Computed values

cubic Ta₃PtN (space group Pm-3m, cubic) was studied in rVV10 (remark: without LO-TO splitting), where its highest zone-center phonon equals 622 cm-1. Heusler TiCu₂Al (+2% biaxial strain in the (110) plane) was studied in PET-OMAD-S (machine-learned potential), where its energy relative to the unstrained cell equals 7.787 meV/atom and its mean in-plane stress, positive in tension equals 4.539 GPa. Within HSE06, TaWSi2 (space group Amm2) (remark: without LO-TO splitting) is found to have a highest zone-center phonon of 480 cm-1. Within r2SCAN, moganite (silica) (-1.5% biaxial strain in the (100) plane) is found to have a longest distance from O to its first shell of neighbours of 1.621 Å and a strain normal to the (100) plane of 0.226 %. Measurements on unstrained Ti3Pt (Pm-3n) find a volume of 15.91 Å³/atom (diffraction). Within MEAM (force field), Cr3Si-type Ti₃Pt (-2% biaxial strain in the (111) plane) is found to have a volume of 16.2 Å³/atom. Within r2SCAN+D3(BJ), CdZn5S5Se (space group P3m1) is found to have an electron effective mass of 0.18 m_e. BaSrPtO3 (space group C2/m) was studied in PBEsol (remark: without LO-TO splitting), where its highest zone-center phonon equals 621 cm-1. Within PET-MAD-S 1.6 (machine-learned potential), tetragonal NaGaSe₂ (space group I-42d, tetragonal) (remark: without LO-TO splitting) is found to have a highest zone-center phonon of 251 cm-1. Within RPA@r2SCAN, monoclinic CdGeI₄ (space group P2/m, monoclinic) is found to have an energy of mixing from GeI2 and CdI2 in the R-3m structure of 5.090 meV/atom. Within MACE-MPA-0 (machine-learned potential), tetragonal CaAgBiO₄ (space group I-4, tetragonal) (remark: doubtful: the cell is unstable against strain in DFT) is found to have a shear modulus (Hill average) of 6.14 GPa, a Young's modulus (Hill average) of 17.30 GPa, an elastic constant C11 of 34.32 GPa, an elastic constant C12 of 27.84 GPa, an elastic constant C13 of 30.09 GPa and an elastic constant C33 of 41.73 GPa. Within r2SCAN, triclinic NaLa₂TaS₂O₄ (space group P1, triclinic) is found to have a mean electronic relative permittivity of 4.791 and a long-wavelength refractive index (mean over directions) of 2.189. Within PBEsol, tetragonal Zr₂Al₃ (space group P4/m, tetragonal) is found to have a resistivity from phonons at 300 K (in the basal plane) of 31.27 μΩ cm, a resistivity from phonons at 300 K (along c) of 44.83 μΩ cm, an electron-phonon coupling constant λ of 0.335 and an electrons' mean free path at 300 K of 5.702 nm. Within HSE06, CaIrGaSi (space group R3m) (on the lattice of CaIrGaAl) is found to have a calculated band gap of 0.00 eV. monoclinic YLuTi₂N₂O₄ (space group C2, monoclinic) was studied in PBEsol (remark: doubtful: the cell and its end members may not have kept one structure), where its energy of mixing from YTiNO2 and LuTiNO2 in the I212121 structure equals -0.141 meV/atom. tetragonal dititanium oxide (Ti₂O) (space group P4₂/mnm, tetragonal) (on the lattice of Zr2O) was studied in optB88-vdW+U, where its density of states within about 0.2 eV of the Fermi level equals 0.944 states/eV per atom. Within r2SCAN, Au2In2TeSe3 (space group P1) is found to have a density of 7.074 g/cm³, a mean distance to the nearest neighbour of 2.545 Å, a lattice constant a of 4.437 Å, a lattice constant b of 7.077 Å, a lattice constant c of 7.501 Å and a mean distance from Te to its 3 nearest neighbours of 2.649 Å.